NbCu in P2/m | HSE06 | density of states within about 0.2 eV of the Fermi energy 0.649 states/eV per atom
IrPt in I41/amd | r2SCAN | product of resistivity and electron mean free path in the ab plane 4.785 10⁻¹⁶ Ω m² | ρ_0λ along c 8.675 10⁻¹⁶ Ω m²
cubic AlHfRh2 in Fm-3m | LDA | average volume per atom 14.8 Å^3/atom
tetragonal NO2SrTa in P4mm | PBEsol | computed direct band gap 1.024 eV [observed: NO2SrTa (alloy, I4/mcm): band gap = 2.11 eV]
tetragonal Al2N3Sc in I-4m2 | PET-OMat-S (machine-learned potential) | G_H 77.60 GPa | modulus of elasticity (Hill average) 201.7 GPa | elastic constant C11 315.4 GPa | elastic constant C12 54.83 GPa | elastic constant C13 134.0 GPa | elastic constant C33 235.2 GPa
monoclinic C2H3AgClN in P21/m, under 3 GPa pressure | r2SCAN+D3(BJ) (remark: without LO-TO splitting) | highest-frequency Γ mode without LO–TO splitting 3134 1/cm
tetragonal ordered HgBr0.5I0.5 in P42cm | r2SCAN+D3(BJ) | density 7.679 g/cm³ | mean nearest-neighbour distance 2.911 Å | cell parameter a 4.228 Å | c-axis length 14.71 Å | avg. NN distance at the Hg site (2 neighbors) 2.915 Å
rhombohedral ordered Ga0.6Al0.4P0.4Sb0.6 in R3m | rev-vdW-DF2 (remark: doubtful: it includes the strain energy of another functional's geometry) | heat of formation -0.25 eV/atom